Calculations on Fe₅Co₃PtNi (P4mm) with DFT (r2SCAN) yield a DOS within ~0.2 eV of E_F of 0.569 states/eV per atom, a spin polarization ratio near the Fermi energy of -55.05 % and a max. atomic spin moment m_s of 3.070 μB.

With hybrid DFT (HSE06), we obtain for Ta₂MoS₄Se₂ (P6̄m2) a DOS within ~0.2 eV of E_F of 0.408 states/eV per atom.

With PET-OMat-S (machine-learned potential), we obtain for Zr₂VGe₆ (C222) a bulk modulus B_0 of 117 GPa.

Calculations on SiHCl₃ (P6₃) (pressurized to 2 GPa) with HSE06+D3 yield a computed energy band gap of 7.5 eV.

With MACE-MPA-0 (machine-learned potential), we obtain for delafossite AgInO₂ (R3̄m) a volume of 16 Å³/atom. In experiments on it, the volume is 14.63 Å³/atom (diffraction).

Calculations on Ti₄SnS₁₀ (C2/m) ((001)-plane biaxial strain: +3.6%, cell clamped out of plane) with HSE06+D3 yield a computed lowest direct bandgap of 1.233 eV, an elastic strain energy of 13.64 meV atom⁻¹ and an average in-plane normal stress (+ tensile, − compressive) of 3.038 GPa.

With PET-OMat-S (machine-learned potential), we obtain for Zr2BP (Cmcm) a bulk modulus B_0 of 128 GPa.

With WC, we obtain for InGeTe₂ (Fd3̄m) a DOS within ~0.4 eV of E_F of 0.406 states/eV per atom.

Calculations on V₂Re₇ (P3̄m1) (-1.6% (0001) biaxial strain) with MS0 yield a DOS within ~0.2 eV of E_F of 0.740 states/eV per atom.

Calculations on Cd₂Hg₂ZnSe₅ (I4̄m2) with PET-OMAD-S (machine-learned potential) yield a lowest zone-center optical phonon frequency (negative if imaginary) of 16.38 cm-1.

Calculations on C5H10N10S2 (P-1) with DFT (LDA) (remark: doubtful) yield a directionally averaged hole effective mass (harmonic mean) of 6.959 m₀.

With DFT (LDA), we obtain for antiperovskite Lu₃AlC (Pm3̄m) a DOS within ~0.2 eV of E_F of 0.254 states/eV per atom.